In the lab, CoCO3 (R-3c) shows a volume of 9.39 Å³/atom (diffraction). r2SCANh predicts that CoCO3 (space group R-3c) has a volume of 9.2 Å³/atom.

Experiment gives BaMn2P2 (I4/mmm) a volume of 21.29 Å³/atom (diffraction). optB88-vdW gives BaMn2P2 (space group I4/mmm) a volume of 19.9 Å³/atom.

PBE gives tetragonal copper aluminum ditelluride (CuAlTe2) (space group I-42d, no. 122) a volume of 28.1 Å³/atom.

In experiments on SrMg3SiN4 (I41/a), the volume is 12.40 Å³/atom (293 K, diffraction). rev-vdW-DF2 predicts that tetragonal SrMg3SiN4 (space group I41/a, no. 88) has a volume of 12.6 Å³/atom.

In the lab, Cs (Im-3m) shows a volume of 110.45 Å³/atom (5 K, diffraction). r2SCAN0 predicts that fcc cesium has a volume of 125.4 Å³/atom.

Measurements on BaF2 (Fm-3m) find a volume of 19.86 Å³/atom (diffraction). r2SCANh predicts that cubic barium fluoride (space group Fm-3m, no. 225) has a volume of 19.7 Å³/atom.

Experimentally, Ti4O7 (P-1) has a volume of 10.56 Å³/atom (diffraction). MACE-MPA-0 (a learned potential that was trained on PBE), at its own relaxed structure and not DFT's gives triclinic tetratitanium heptoxide (Ti4O7) (space group P-1, no. 2) a volume of 10.8 Å³/atom.

Measurements on FeGa3 (P42/mnm) find a volume of 16.07 Å³/atom (diffraction). vdW-DF2 gives tetragonal iron trigallide (FeGa3) (space group P42/mnm, no. 136) a volume of 17.9 Å³/atom.

revTPSS predicts that vanadium aluminum carbide MAX phase has a volume of 11.8 Å³/atom.

r2SCAN-L predicts that B3 beryllium selenide has a volume of 17.2 Å³/atom.

Experimentally, Sb2Te3 (R-3m) has a volume of 31.97 Å³/atom (302 K, diffraction). HSE06+D3 predicts that rhombohedral Sb2Te3 (space group R-3m) has a volume of 30.4 Å³/atom.

In the lab, EuIn2As2 (P63/mmc) shows a volume of 27.42 Å³/atom (90 K, diffraction). RPBE gives EuIn2As2 (space group P63/mmc) a volume of 29.7 Å³/atom.

When AgAsSe2 (R-3m) is measured, the volume is 22.54 Å³/atom (diffraction). PBE predicts that rhombohedral AgAsSe2 (space group R-3m, no. 166) has a volume of 21.9 Å³/atom.

In experiments on Ba5(BO3)3F (Pnma), the volume is 16.12 Å³/atom (293 K, diffraction). PBE+D3 predicts that Ba5(BO3)3F (space group Pnma) has a volume of 16.2 Å³/atom.

r2SCAN predicts that filled skutterudite CeFe4P12 has a volume of 13.7 Å³/atom.

Experimentally, Ni31Si12 (P321) has a volume of 11.01 Å³/atom (diffraction). LAK gives trigonal Ni31Si12 (space group P321, no. 150) a volume of 11.1 Å³/atom.

Experiment gives TiB (Pnma) a volume of 10.67 Å³/atom (diffraction). PBE+D3 gives orthorhombic titanium monoboride (TiB) (space group Pnma, no. 62) a volume of 10.3 Å³/atom.

As measured, Li2SO4·H2O (P21) has a volume of 10.33 Å³/atom (diffraction). vdW-DF2 predicts that monoclinic Li2SO4·H2O (space group P21, no. 4) has a volume of 10.7 Å³/atom.

Experiment gives SrSiO3 (C2/c) a volume of 14.92 Å³/atom (293 K, diffraction). r2SCAN predicts that α-SrSiO3 (space group C2/c) has a volume of 14.8 Å³/atom.

As measured, W18O49 (P2/m) has a volume of 13.13 Å³/atom (diffraction). r2SCAN gives monoclinic violet tungsten oxide a volume of 13.2 Å³/atom.

Experimentally, Ag6Mo10O33 (P-1) has a volume of 13.71 Å³/atom (diffraction). HSE06 predicts that triclinic Ag6Mo10O33 (space group P-1, no. 2) (remark: it relaxed far from the starting structure) has a volume of 14.4 Å³/atom.

Measurements on RhSb3 (Im-3) find a volume of 24.59 Å³/atom (diffraction). r2SCAN-L gives skutterudite rhodium triantimonide a volume of 25.7 Å³/atom.

As measured, Na5Al3F14 (P4/mnc) has a volume of 11.63 Å³/atom (diffraction). PBE predicts that chiolite Na5Al3F14 has a volume of 12.2 Å³/atom.

LAK gives ThCr2Si2-type BaPd2As2 (space group I4/mmm, no. 139) a volume of 22.4 Å³/atom.

Measurements on Cu2CdSnSe4 (I-42m) find a volume of 24.26 Å³/atom (diffraction). rev-vdW-DF2 predicts that stannite Cu2CdSnSe4 (space group I-42m) has a volume of 24.9 Å³/atom.

Measurements on FeSb2S4 (Pnma) find a volume of 21.77 Å³/atom (diffraction). revPBE gives berthierite (FeSb2S4) (space group Pnma) (remark: it relaxed far from the starting structure) a volume of 24.7 Å³/atom.

As measured, CdS (P63mc) has a volume of 25.12 Å³/atom (diffraction). rVV10 predicts that wurtzite CdS (space group P63mc) has a volume of 26.1 Å³/atom.

PBE+D3 gives CdCl2-type manganese(II) chloride (remark: D3 may have made this false) a volume of 22.3 Å³/atom.

As measured, Cr23C6 (Fm-3m) has a volume of 10.41 Å³/atom (diffraction). PBEsol predicts that cubic Cr23C6 (space group Fm-3m, no. 225) has a volume of 9.8 Å³/atom.

HSEsol predicts that tetragonal Heusler Rh2FeSn has a volume of 14.5 Å³/atom.

As measured, IrSe2 (Pnma) has a volume of 19.35 Å³/atom (diffraction). HSE06 predicts that IrSe2 (space group Pnma) has a volume of 19.4 Å³/atom.

Measurements on NbO2 (I41/a) find a volume of 11.71 Å³/atom (diffraction). PBEsol predicts that distorted-rutile niobium dioxide (space group I41/a, no. 88) has a volume of 11.6 Å³/atom.